* Al₅In₂P₅Sb₂ (No. 160), +1.5% axial strain in the [112̄0] direction: hybrid DFT (HSE06) mean strain normal to the load axis -0.379 %
* AlSbSe (No. 8): rev-vdW-DF2 computed minimum direct energy gap 1.498 eV
* TaCoNi2 (Pmmn): DFT (r2SCAN) density of states within about 0.2 eV of the Fermi energy 0.550 states/eV per atom, ΔE relative to Amm2 29.07 meV atom⁻¹
* Cs2AuAs (Cmcm): SG4 lowest ω_opt(Γ) (< 0 if imaginary) 33.98 cm-1
* ScAuTe₂ (No. 122): DFT (r2SCAN) hole effective mass m_h* harmonically averaged over directions 1.038 m_0
* AlScLu₂O₆ (No. 12), +3% axial strain in the [010] direction: N12 hole effective mass m_h* harmonically averaged over directions 1.357 m_0
* Mo2ReSnS8 (Amm2): r2SCAN+D3(BJ) (remark: doubtful: it includes the strain energy of another functional's geometry) heat of formation -0.6 eV/atom
* Sc₂Fe₂CSn₂ (No. 12), FM: LAK (remark: doubtful: it includes the strain energy of another functional's geometry) heat of formation -0.2 eV/atom
* In₃NaAs₂S₂ (No. 115): BEEF-vdW (remark: doubtful: the result may have an error that comes from the set-up or the analysis) G_Hill 17.23 GPa, VRH Young's modulus 45.00 GPa, single-crystal elastic constant C11 75.00 GPa, single-crystal elastic constant C12 14.66 GPa, single-crystal elastic constant C13 29.47 GPa, single-crystal elastic constant C33 52.00 GPa
* InPdAu₂ (No. 139): hybrid DFT (HSE06) single-crystal elastic constant C13 109.3 GPa, single-crystal elastic constant C33 143.5 GPa, single-crystal elastic constant C44 21.71 GPa, ν (Hill average) 0.415
* C₁₀H₆O₆ (No. 15), at 6 gigapascals: rVV10 V/N 8 Å3/atom; vs measured: C10H6O6 (C2/c) at ambient pressure: volume = 10.47 Å³/atom (296 K, diffraction)
* InFeRuNb (No. 216): hybrid DFT (HSE06) V/N 15 Å3/atom